Computed values

optB88-vdW gives FeSe (P4/nmm) (+3% uniaxial strain along [110]) (remark: doubtful) a density of states within about 0.2 eV of the Fermi energy of 0.774 states/eV per atom, an average Fermi velocity of 2.310 10⁵ m/s and a uniaxial stress (+ tensile, − compressive) of 3.966 GPa.
DFT (PBEsol) predicts that indium (R$\bar{3}$m) has a density of states within about 0.2 eV of the Fermi energy of 0.512 states/eV per atom.
DFT (PBEsol) predicts that Zr4C3N (R-3m) (-2.25% biaxial strain in the (0001) plane) has a density of states within about 0.2 eV of the Fermi energy of 0.188 states/eV per atom, a total energy per atom referenced to zero strain of 22.22 meV/atom and an average in-plane stress (tensile positive) of -12.77 GPa.
DFT-LDA gives TaW$_5$ (Cmmm) (under 3 GPa pressure) a density of states within about 0.2 eV of the Fermi energy of 0.407 states/eV per atom.
DFT-LDA predicts that hcp cobalt (P6$_3$/mmc) has a density of states within about 0.2 eV of the Fermi energy of 1.053 states/eV per atom, a spin polarisation near the Fermi level of -23.58 % and a maximum spin magnetic moment on a single atom of 1.442 μ_B. As measured, it has an ordered moment of 1.71 μB (powder, for Co).
DFT (PBEsol) predicts that Ag$_3$AuCu$_2$Sn$_2$ (Pm) (+3% biaxial strain in (010), no Poisson relaxation) has a density of states within about 0.2 eV of the Fermi energy of 0.277 states/eV per atom and an average in-plane stress (tensile positive) of 5.257 GPa.
DFT-LDA gives GaN (Fm-3m) (on the lattice of ScN) (remark: doubtful) a density of states within about 0.2 eV of the Fermi energy of 0.097 states/eV per atom.
DFT (PBE) gives half-Heusler MgCuBi (F-43m) a density of states within about 0.2 eV of the Fermi energy of 0.188 states/eV per atom and an average Fermi velocity of 8.093 10⁵ m/s.
DFT (PBE) predicts that Hf$_3$VC$_2$N$_2$ (P3m1) (constrained to the Nb$_3$VC$_2$N$_2$ lattice) has a density of states within about 0.2 eV of the Fermi energy of 0.692 states/eV per atom.
r2SCAN meta-GGA predicts that rhodium monotelluride (P6$_3$/mmc) (constrained to the RhBi lattice) has a density of states within about 0.2 eV of the Fermi energy of 0.655 states/eV per atom and an average Fermi velocity of 5.109 10⁵ m/s.
DFT (PBE) predicts that alpha-nickel monosulfide (biaxially strained by +1.2% in the (0001) plane) has a density of states within about 0.2 eV of the Fermi energy of 0.683 states/eV per atom, an average Fermi velocity of 3.489 10⁵ m/s, a total energy per atom referenced to zero strain of 2.647 meV/atom and an average in-plane stress (tensile positive) of 2.689 GPa.
revPBE gives PtCuAl$_4$ (Cmmm) a density of states within about 0.2 eV of the Fermi energy of 0.330 states/eV per atom.